Simulation summary

RaGa<sub>2</sub>H<sub>6</sub> in R3m
functional: GAM
calculated E<sub>g</sub>: 2.50 eV

SnZn<sub>3</sub>SSe<sub>3</sub> in Pmm2
functional: HSE06
calculated direct gap E<sub>g</sub>,dir: 1.675 eV

Cu3N in Pm-3m, +1.5% uniaxial strain along [111]
functional: OFR2
volume per atom: 13.5 Å³/atom
measured: unstrained Cu3N (Pm-3m): volume 13.87 Å³/atom (diffraction)

Ga<sub>5</sub>NSb<sub>4</sub> in Cm
functional: HSE06
remark: doubtful: it includes the strain energy of another functional's geometry
E<sub>form</sub>: -0.09 eV/atom